| crystal | symmetry | system | theory | remark | result | measured |
|---|---|---|---|---|---|---|
| Cd2Hf2(CN2)3N2 | R-3m | - | r2SCAN, without spin-orbit coupling, over all directions | - | electron effective mass 0.87 m0 | - |
| Nb3O7F | Pmmn | - | DFT-HSE06 | - | mean atomic volume 12.2 Å3/atom | - |
| RbNaMgBr2Cl2 | Pmc21 | - | DFT-r2SCAN | - | highest principal lattice thermal conductivity (LTC) at 300 K from an r2SCAN phonon BTE calculation 1.02 W/m·K | - |
| Zn2PdV2O8 | P-1 | temperature: 300 | Boltzmann equation in PET-MAD, on a structure that the potential relaxed and DFT didn't | - | average κ_L at 300 K (MLIP, BTE) 5.64 W/m·K; κ_L along the highest-κ_L direction (BTE, MLIP, 300 K) 7.53 W/m·K; MLIP-BTE phonon thermal conductivity at 300 K, minimised over all directions 3.65 W/m·K; highest-to-lowest directional ratio of lattice thermal conductivity κ_l at 300 K obtained by solving the BTE with a machine learning potential (MLP) 2.06; Tr(κ_L)/3 of the isotope-pure crystal at 300 K from the phonon Boltzmann equation with an ML interatomic potential 5.69 W/m·K; mean relative phonon linewidth at 300 K (BTE, machine-learning potential) 2.27 % | - |
| Li4Cu2Te3 | P-3m1 | - | r2SCAN+D4 | - | bulk modulus B_0 41 GPa | - |
| Y2Sc4SiS5 | Cmmm | - | DFT-r2SCAN | - | formation energy from the elements -1.92 eV per atom | - |
| ordered Ta0.5Nb0.5C | P63/mmc | spin-orbit: if heavy | the Boltzmann equation for a metal (on r2SCAN's electron-phonon coupling, with PBEsol's spin-orbit correction) | - | resistivity due to electron-phonon scattering at 300 K 39.99 μΩ cm; phonon-limited resistivity at 300 K along the most conductive direction (r2SCAN, with any spin-orbit correction) 35.84 μΩ cm; r2SCAN electrical resistivity anisotropy ratio (max/min, including any SOC correction) 1.18; conduction-electron mean free path at 300 K calculated with r2SCAN plus any correction for spin-orbit interaction 8.3 nm; electron Drude lifetime τ_D at T = 300 K from r2SCAN, with spin–orbit correction if any 16.5 fs; r2SCAN resistivity of a square wire of width 8 nm at 300 K, including any spin-orbit correction 65.5 μΩ cm | - |
| GdNi14O16 | P4/mmm | - | r2SCAN+U | - | crystal density 6.80 g/cc; formation energy ΔE_cp relative to the most competing phases 82 meV per atom | - |
| FeCrO3 | R3c | - | r2SCAN+U | - | net magnetic moment μ 0.00 μB per atom | - |
| Ba4CaCo2N4 | P21/c | temperature: 300 | DFT-r2SCAN | without scattering by spins | highest principal lattice thermal conductivity (LTC) at 300 K from an r2SCAN phonon BTE calculation 1.39 W/m·K; directionally averaged lattice thermal conductivity κ_l at 300 K for a monoisotopic composition (Peierls–Boltzmann equation, r2SCAN) 1.17 W/m·K; a-axis lattice thermal conductivity at 300 K (r2SCAN, phonon BTE) 1.13 W/m·K; lattice contribution to the thermal conductivity along b at 300 K (Boltzmann transport, r2SCAN meta-GGA) 1.01 W/m·K; lattice contribution to the c-axis thermal conductivity at 300 K from Boltzmann transport theory at the r2SCAN level 1.38 W/m·K | - |
| AcCdPO | P4/nmm | temperature: 300 | Boltzmann equation in r2SCAN | - | orientation-averaged phonon thermal conductivity at 300 K from r²SCAN Boltzmann transport calculations 6.52 W/m·K; lattice thermal conductivity along the least conductive direction at 300 K (r2SCAN) 2.65 W/m·K; r2SCAN anisotropy ratio (max/min) of the lattice thermal conductivity κ_L at 300 K 3.2; mean phonon Γ/ω (r2SCAN, 300 K) 1.6 %; coherence fraction κ_C/(κ_P + κ_C) at 300 K from r2SCAN BTE calculations 1.49 % | - |
| NaThAgAs2 | P-3m1 | - | HSEsol | - | calculated smallest direct band-gap energy E_g,dir 1.83 eV; calculated band gap including spin-orbit coupling 1.28 eV; crystal density 7.15 g/cc; formation energy ΔE_cp relative to the most competing phases 52 meV per atom | - |
| KTaSb2O6 | Pc | - | DFT-r2SCAN | - | net magnetic moment μ 0.00 μB per atom | - |
| ordered Sn0.75Ge0.25Se2 | P-3m1 | - | G0W0 from r2SCAN (with r2SCAN's spin-orbit coupling added) | - | calculated minimum direct band gap (G0W0+SOC) 1.07 eV; calculated E_g,dir − E_g (G0W0+SOC) 0.07 eV | - |
| aluminium nitride | I-43d | - | r2SCAN, of the electrons alone, at long wavelengths | - | n_max − n_min 0.000; real part of the refractive index 2.227 | AlN (wurtzite, P63mc): refractive index = 2.15 (300 K, infrared) |
| LiNiAl2 | Fm-3m | - | DFT-r2SCAN | - | room-temperature resistivity 4.9 μΩ cm | - |
| Ag2HgSiTe4 | I-42m | - | r2SCANh | - | calculated energy band gap 0.71 eV | - |
| Ir2InP | Pmmn | - | DFT-r2SCAN | - | calculated energy band gap 0.00 eV | - |
| PbTe2(210) | Pa-3 | - | r2SCAN+rVV10 | - | surface energy 0.36 J m⁻² | - |
| Ca2NiCuH6 | Fm-3m | - | DFT-r2SCAN | - | formation energy from the elements -0.45 eV per atom | - |
| hafnium pentatelluride | Cmcm | - | vdW-DF3-opt2 | - | mean atomic volume 33.0 Å3/atom | volume = 32.95 Å³/atom (diffraction) |
| Pt2VO6 | P42/mnm | - | r2SCAN+U | - | mean atomic volume 10.5 Å3/atom | - |
| YAgSe2 | P3m1 | temperature: 900, bands: hse06, carriers: holes, doping: 19 | strained cells' levels (r2SCAN, without spin-orbit coupling) | - | hole deformation potential 1.7 eV | - |
| V2Mo2O11 | Imm2 | - | derived from perturbation theory for the dielectric response (r2SCAN) | - | difference between the in-plane principal refractive indices 0.314 | - |